Simulation summary

[PBE] Ca-Mg compound CaMg (space group Cmmm, orthorhombic), (100) facet, slab thickness = 7.8 Å: work function = 2.99 eV
[MACE-MPA-0 (machine-learned potential)] Ti2HfCN2 (space group P-3m1, trigonal), neutral V_Ti, 24-atom supercell, referenced to the pure elements: formation energy = 4.88 eV
[PBEsol] rock salt GaN (remark: doubtful): static dielectric constant = 57.4; vs experimental value: GaN (wurtzite, P63mc): static permittivity 8.9 (298 K)
[PBEsol] scandium gallium oxide ScGaO3 (space group R32, rhombohedral): lattice constant a = 5.154 Å, lattice constant c = 13.93 Å, density = 5.059 g/cm³, mean distance to the nearest neighbour = 1.994 Å, mean distance from Ga to its 6 nearest neighbours = 2.027 Å
[LAK] SnGeTe2 (space group Cm), Al substituting for Sn, 1 in 9 (remark: doubtful: it includes the strain energy of another functional's geometry): substitution energy = 0.66 eV
[PBE] (001)-oriented B20 MnSi surface (space group P213, cubic), slab thickness = 6.8 Å: work function = 4.30 eV
[PBEsol] LaBO3 (space group Pnma, orthorhombic): lattice constant a = 5.804 Å, lattice constant b = 5.087 Å, lattice constant c = 8.220 Å, density = 5.411 g/cm³, mean distance to the nearest neighbour = 1.586 Å, shortest distance between two atoms = 1.374 Å; vs experimental value: a = 5.874, b = 5.109, c = 8.258 Å (296 K, diffraction, on the paper's own axes); LaBO3 (high-temperature monoclinic, P21/m): density 5.06 g/cm³ (directly measured density)
[PBE+D3(BJ)] rhombohedral Bi2Se3 (space group R-3m, rhombohedral), free-standing 2D crystal, 3 layers thick (remark: doubtful): hole mass (harmonic mean over directions) = 1.900 m_e
[PBEsol] ordered Sn0.3Si0.2Ge0.5 (space group R3m, rhombohedral): density of states within about 0.4 eV of the Fermi level = 0.065 states/eV per atom
[PBE] Sc-Hf compound ScHf3, (0001)-oriented film, approximately 10 Å thick: density of states within about 0.2 eV of the Fermi level = 1.334 states/eV per atom
[PBE] scandium tantalum oxide ScTaO4 (space group Cmmm, orthorhombic), (100) facet, slab thickness = 13.4 Å: ionization energy = 6.73 eV
[PBE+D3(BJ)] Sb2STe2 (space group R3m, rhombohedral): bulk modulus = 42 GPa
[PBEsol] ordered Cd0.25Mg0.75S0.75Se0.25 (space group R3m, rhombohedral): hole mass (harmonic mean over directions) = 0.559 m_e, highest zone-centre vibration of the computed cell = 334.6 cm⁻¹
[PBE] HfSTe, neutral V_S in a sheet, periodic cell with 36 atoms: height between the outermost atoms = 3.441 Å, mean outward shift of the defect site's first shell of neighbours = 0.457 Å, largest shift of a host atom = 0.457 Å
[PBEsol] (100)-oriented Ag2InN2I surface (space group I-4m2, tetragonal), slab thickness = 8.5 Å: density of states within about 0.2 eV of the Fermi level = 0.452 states/eV per atom
[r2SCAN] lanthanum iridium silicide LaIrSi3 (space group I4mm, tetragonal), Pt_Ir, 1 of 5 replaced: density of states within about 0.4 eV of the Fermi level = 0.302 states/eV per atom